DFT results

formula	space group	method	volume [Å³/atom]	lab value
Cu2Ba3As4	C2/m	r²SCAN+rVV10	26	-
AuK6Cl5	C2/m	r²SCAN+rVV10	31	-
Na2NiRh2S6	C2/m	r2SCAN	19	-
Sn3CoTi5	P63/mcm	r2SCAN	18	-
Zn11CuLa	C2/m	r2SCAN	15	-
Zn2Pd8Mg	C2/m	r2SCAN	15	-
PbMn3P3O12	Imma	r²SCAN+U	13	volume 12.49 Å³/atom (296 K, diffraction)
Ag2Hf3OF12	R-3m	r2SCAN	13	-
CoFeMnV	F-43m	r2SCAN	12	-
AgPd3Sr2As4	P-4m2	r2SCAN	20	-
FrPt(SO4)2	P-1	r2SCAN	16	-
CuNi3Co3	P63/m	r2SCAN	11	-
MnAsF2	Pm	r²SCAN+U+rVV10	18	-
La3TiSe6	Cmc21	r²SCAN+rVV10	30	-
Ni2SrSi	R-3m	r2SCAN	18	-
La5Ga4Al	P4/mmm	r2SCAN	27	-
SrCa3Zn	Cm	r2SCAN	38	-
Ca2PbZrO6	R3	r2SCAN	14	-
CH6Cl3PZn	P1	r²SCAN+rVV10	15	-
Zn2AuAgCa	Imm2	r2SCAN	20	-
YMn2AsN	Cmcm	r2SCAN	15	-
AgGeTe4	P21/m	r²SCAN+rVV10	30	-
LaTe2 (lanthanum ditelluride)	Immm	r²SCAN+rVV10	35	LaTe2 (P4/nmm): volume 31.74 Å³/atom (diffraction)
Na2PTe3	C2/m	r²SCAN+rVV10	32	-
Y8Ag2Zn	C2/m	r2SCAN	28	-
OsNaH2Br8	C2/m	r²SCAN+rVV10	27	-
Sn2AgPd8	Immm	r2SCAN	17	-
Mg2SrS3	P-3m1	r2SCAN	21	-
In3AuSr3	C2/m	r2SCAN	32	-
GaIn2Ag8	C2/m	r2SCAN	18	-
Ag2Br2Cl	C2/m	r²SCAN+rVV10	25	-
Pu2CuSrN4	Cmcm	r2SCAN	15	-